First-principles data

ordered Ba0.5Ca0.5Si2 (space group P2/m, #10) by PET-OMAD-S (machine-learned potential) → bulk elastic modulus 57 GPa
Na6MnCl8 (space group Fm-3m), +3% uniaxial strain along [110] by PBEsol → mean atomic volume 23.4 Å³/atom; vs expt.: unstrained Na6MnCl8 (Fm-3m): volume = 23.59 Å³/atom (diffraction)
ordered Sn0.2Si0.8C (space group R3m, #160), biaxial ε∥ = +1.2%, (10-10) plane by GFN1-xTB (tight binding) → E_strain 4.471 meV per atom, mean in-plane normal stress in the tension-positive convention 5.032 GPa
Al2InAs2Sb (space group P3m1, #156) by LDA → bulk elastic modulus 60 GPa
GeSiCSn (space group P3m1, #156) by r²SCAN → DOS near EF (about ±0.2 eV) 0.037 states/eV per atom
Cd2Cu2N (space group P4/mmm, #123) by LAK (remark: doubtful: it includes the strain energy of another functional's geometry) → formation enthalpy 0.32 eV per atom
LiF (lithium fluoride) (space group Fm-3m, #225), 7.5 GPa by PBE → mean atomic volume 7.8 Å³/atom; vs expt.: LiF (Fm-3m) at ambient pressure: volume = 8.17 Å³/atom (diffraction)
Mg2SrF6 (space group P-3m1, #164) by PBEsol (remark: doubtful: the cell is unstable against strain in DFT) → second-order elastic constant C11 95.60 GPa, second-order elastic constant C12 93.39 GPa, second-order elastic constant C13 74.35 GPa, second-order elastic constant C33 147.2 GPa, second-order elastic constant C44 60.21 GPa
Si4C3Ge (space group Amm2, #38), uniaxial strain ε = +2.4% along [010] by LAK → DOS near EF (about ±0.2 eV) 0.092 states/eV per atom
Sn2TiS3Se3 (space group P3m1) by PBE+D3(BJ) → formation enthalpy -0.69 eV per atom
B2PN (space group P-4m2, #115), -2.4% biaxial strain in (001), no Poisson relaxation by GW (G0W0 from PBE) → theoretical energy band gap 1.16 eV
MgPb5Se3Te3 (space group P3m1) by PET-OMat-S (machine-learned potential) → formation enthalpy -0.44 eV per atom
TlCsIBr (space group P4/mmm, #123) by PBE → orientationally averaged effective hole mass (harmonic average) 0.608 m_e, G_Hill 4.98 GPa, Young's modulus E in the Hill approximation 13.00 GPa
AuNb3 (space group Pm-3n, #223) by PBEsol → mass per unit volume 11.44 g cm⁻³, average nearest-neighbor distance 2.661 Å, a-axis length 5.169 Å, average Au-site bond length (12 nearest neighbors) 2.890 Å; vs expt.: a = 5.203 Å (W3O type (cP8), polycrystal, X-ray diffraction)
InPS4 (space group I-4, #82), +2% biaxial strain in (001), no Poisson relaxation by PBE → εs 8.9
NbTa3C2N2 (space group P3m1, #156), uniaxial strain ε = +1% along [0001] by PBE → mean atomic volume 13.7 Å³/atom
Sn2AuRh (space group P-3m1, #164) by PBE → formation enthalpy -0.33 eV per atom
Cd3Mg4O7 (space group Imm2), -0.5% uniaxial strain along [010] by r²SCAN → orientationally averaged effective hole mass (harmonic average) 1.493 m_e, E_strain 0.124 meV per atom, axial stress under uniaxial loading (tensile positive) -0.506 GPa
Ba2AlSbO6 (space group P4/mmm) by MACE-MPA-0 (machine-learned potential) → mean atomic volume 13.4 Å³/atom
ordered Hf0.5Ti0.5N (space group P-6m2, #187) by PET-OMat-S (machine-learned potential) → mean atomic volume 10.7 Å³/atom
low cristobalite (silicon(IV) oxide) by LDA → energy relative to the C2/c phase -2.69 meV per atom
ReFeAs (space group P-62m) by AM05 (remark: doubtful: it includes the strain energy of another functional's geometry) → formation enthalpy 0.05 eV per atom
Zn4MgS4Se (space group R3m, #160), biaxial ε∥ = -0.75%, (10-10) plane by MACE-MPA-0 (machine-learned potential) → mean atomic volume 21.3 Å³/atom
Ni2SrAs2 (space group I4/mmm, #139) by PBE → DOS near EF (about ±0.2 eV) 0.646 states/eV per atom
ordered CuSe0.5Te0.5 (space group P-6m2, #187) by PBE → formation enthalpy -0.01 eV per atom
NiFeO2 (space group C2/m, #12), uniaxial strain ε = +1% along [010] by PBEsol → longest O–X distance (X = first-shell neighbor) 2.117 Å, average transverse strain -0.331 %
ordered W0.25Mo0.75S2 (space group Pmm2, #25) by rev-vdW-DF2 → orientationally averaged effective hole mass (harmonic average) 0.767 m_e
monoclinic ZrO2 (space group P21/c) by PBEsol → lowest zone-centre optic mode frequency (negative when imaginary) 107.1 cm⁻¹
GaSc3O6 (space group R3, #146), biaxial ε∥ = -1.5%, (11-20) plane by vdW-DF (remark: doubtful) → electron band mass 1.91 m_e
Ti2LuScO6 (space group P-3m1, #164), biaxial ε∥ = +2.4%, (10-10) plane by PBE → mean atomic volume 12.4 Å³/atom
In3BP4 (space group P-43m, #215) by PBEsol → theoretical energy band gap 0.45 eV
rock salt stannous telluride by PBEsol → a-axis length 6.287 Å, mass per unit volume 6.584 g cm⁻³, average nearest-neighbor distance 3.143 Å; vs expt.: a = 6.32 Å (rock salt), density = 6.51 g/cm³ (NaCl structure)